Simulation summary

[DFT-r2SCAN] wurtzite cadmium selenide (P6_3mc) (remark: without LO-TO splitting): highest phonon wavenumber at q = 0 (without LO–TO splitting) = 185 cm^-1
[DFT-PBE] InAlTe2 (R-3m), on the lattice of LiAlTe2: average nearest-neighbor distance = 2.855 angstrom, In-site bond length averaged over the 6 nearest neighbours = 3.048 angstrom
[DFT-r2SCAN] monoclinic Nb2TiWO8 (Cm): DOS within ~0.4 eV of E_F = 0.329 states/eV per atom
[DFT-PBEsol] tetragonal Sc3InAlN5 (I4mm), (110)-plane biaxial strain: +2% (remark: doubtful: the gap is so narrow that the bands may be inverted): CBM effective mass = 0.24 m_0
[DFT (LDA)] rhombohedral ZrSiC2 (R3m): computed direct gap E_g,dir = 0.944 eV
[revPBE] Bi2FeGaO6 (R3) (remark: doubtful: it includes the strain energy of another functional's geometry): ΔH_f = -1.15 eV/atom
[DFT-PBEsol] PbMg3S4 (R3m), on the lattice of PbCd3S4: average nearest-neighbor distance = 2.550 angstrom, Mg-site bond length averaged over the 4 nearest neighbours = 2.519 angstrom
[SevenNet-0 (machine-learned potential)] orthorhombic Cs4AlVP4 (I222): lowest optical phonon frequency at Γ (imaginary shown as negative) = 38.31 cm^-1
[DFT-r2SCAN] orthorhombic Fe3CoPt4Ni4 (Pmm2): computed energy band gap = 0.00 eV
[HSE06@PBE] orthorhombic LiTaTeO6 (Imma), at the lattice parameters of LiBiTeO6: computed energy band gap = 3.82 eV
[DFT-PBEsol] GaSnSbS4, sheet: CBM effective mass = 0.50 m_0
[HSEsol] monoclinic NaHSn2O5 (Cm), at the lattice parameters of NaHZr2O5: computed direct gap E_g,dir = 1.440 eV
[DFT-PBEsol] LuPt4P2 (P42/mnm): K_0 = 198 GPa
[DFT-PBE] hexagonal SiO2 (silica) (P6_222), (10-10)-plane biaxial strain: +1.5%: average in-plane stress (σ_xx + σ_yy)/2 (tensile > 0) = 3.108 GPa
[PBE0] tetragonal HgF2 (mercuric fluoride) (P4_2/mnm): computed energy band gap = 3.72 eV
[DFT-PBE] rhombohedral Mo2N (dimolybdenum nitride) (R-3m), (0001)-plane biaxial strain: -0.75%: volume per atom = 12.0 Å³/atom; vs experimental value: unstrained Mo2N (I41/amd): volume 11.76 Å³/atom (diffraction)
[DFT (LDA)] rhombohedral PbBi2SnO6 (R3): volume per atom = 15.1 Å³/atom
[DFT-PBEsol] TiHfGe2Si2 (C2), on the lattice of TiTaGe2Si2: DOS within ~0.2 eV of E_F = 0.328 states/eV per atom
[PET-OMAD-S (machine-learned potential)] tetragonal NaLiSc2Te4 (P4/mmm): volume per atom = 25.5 Å³/atom
[PET-MAD-S 1.6 (machine-learned potential)] zinc-blende ZnS (F-43m): volume per atom = 19.6 Å³/atom; vs experimental value: volume 19.84 Å³/atom (diffraction)
[GW (G0W0@PBE)] wurtzite magnesium telluride (P6_3mc): computed energy band gap = 3.74 eV; vs experimental value: band gap 3.49 eV (β, wurtzite, direct)
[optB86b-vdW] fluorite-type PtGa2: elastic constant C44 = 25.36 GPa, Poisson's ratio (Voigt–Reuss–Hill average) = 0.419, longitudinal sound speed in the polycrystalline material = 3.721 km s⁻¹, shear sound speed (polycrystalline) = 1.391 km s⁻¹, Debye temperature from elastic constants = 180.4 K
[DFT-PBE] tetragonal Fe2CoPd (P4/mmm), at the lattice parameters of Fe2CoNi: DOS within ~0.2 eV of E_F = 1.085 states/eV per atom, Fermi velocity averaged over the Fermi surface = 3.232 10⁵ m/s, maximum atom-resolved spin moment = 2.436 μ_B
[DFT-PBE] cubic Eu2PtAu (Fm-3m): net magnetic moment μ = 3.47 μB/atom